Simulation summary

orthorhombic zirconium titanate (ZrTiO4) [Pmn2_1], (100) slab, film 3.9 angstroms in thickness; DFT-HSE06; calculated band gap 5.94 eV [expt.: bulk ZrTiO4 (alloy, Pbcn): band gap 3.65 eV (diffuse reflectance at room temperature)]
cubic Li2NaPb [Fm-3m]; AM05 (remark: doubtful); near-Fermi-level density of states (DOS, window half-width ≈ 0.4 eV) 0.402 states/eV per atom